{"compound": "Al3As2Sb", "space_group": "Cm", "system": "+3% biaxial strain in the (001) plane", "method": "GGA-PBEsol", "volume [Å³ per atom]": 25.8}
{"compound": "KNO3 phase IV", "system": "(001) plane strained biaxially by +2%", "method": "DFT-LDA", "volume [Å³ per atom]": 14.1, "experiment": "unstrained KNO3 (Pnma): volume 15.96 Å³/atom (298 K, diffraction)"}
{"compound": "CsCl-type AgSc", "method": "r²SCAN", "volume [Å³ per atom]": 20.0, "experiment": "volume 19.86 Å³/atom (diffraction)"}
{"compound": "tetragonal ordered Zr0.5Ti0.5Se2", "space_group": "I-4m2", "system": "ε_[100] = +1.5%, uniaxial", "method": "PET-MAD-S 1.6 (machine-learned potential)", "volume [Å³ per atom]": 24.5, "experiment": "unstrained Zr0.5Ti0.5Se2 (P2/m): volume 23.13 Å³/atom (diffraction)"}
{"compound": "tetragonal Bi3La2Ba3", "space_group": "P-4m2", "method": "PET-OMAD-S (machine-learned potential)", "volume [Å³ per atom]": 38.4}
{"compound": "Mg2Pt", "space_group": "P6222", "system": "-2% biaxial strain in the (10-10) plane", "method": "r²SCAN", "volume [Å³ per atom]": 18.2}
{"compound": "SrBaTi2O6", "space_group": "P4/mmm", "method": "CHGNet 0.3.0 (machine-learned potential)", "volume [Å³ per atom]": 12.7}
{"compound": "trigonal ordered In0.5Al0.5N", "space_group": "P3m1", "method": "GGA-PBEsol", "volume [Å³ per atom]": 12.9}
{"compound": "cubic TiFeLa2S6", "space_group": "Fm-3m", "system": "at 1.5 GPa", "method": "GGA-PBEsol", "volume [Å³ per atom]": 18.5}
{"compound": "CsKBr2", "space_group": "P-3m1", "method": "GGA-PBE", "volume [Å³ per atom]": 43.7}
{"compound": "Cd2SSe", "space_group": "R3m", "system": "R3m order with 12% unlike pairs", "method": "SevenNet-l3i5 (machine-learned potential)", "volume [Å³ per atom]": 28.0}
{"compound": "monoclinic Ti2Zr3Hf2N7", "space_group": "C2/m", "system": "ε_[001] = -2%, uniaxial", "method": "GGA-PBEsol", "volume [Å³ per atom]": 10.9}
{"compound": "orthorhombic ZrHf5Sc2N2", "space_group": "Amm2", "method": "GGA-PBEsol", "volume [Å³ per atom]": 18.0}
{"compound": "tetragonal Al2LuLaO6", "space_group": "P4/mmm", "system": "at 4.5 GPa", "method": "PET-OMat-S (machine-learned potential)", "volume [Å³ per atom]": 10.3}
{"compound": "trigonal Sn4Cu2AuAg", "space_group": "P3m1", "method": "SevenNet-l3i5 (machine-learned potential)", "volume [Å³ per atom]": 21.6}
{"compound": "half-Heusler CoTiSb", "system": "at 4 GPa", "method": "r2SCAN+rVV10", "volume [Å³ per atom]": 16.2}